Computed values

* Pb₃Sn₂SeTe₄ in R-3m, #166: GGA-PBEsol calculated smallest direct gap 0.229 eV
* Ba2BiTaO6 in C2/m, +1% biaxial strain in the (100) plane: r2SCAN-L calculated smallest direct gap 2.720 eV; vs measured: Ba2BiTaO6 (R-3): band gap = 3.2 eV (film, 40 nm, optical absorption)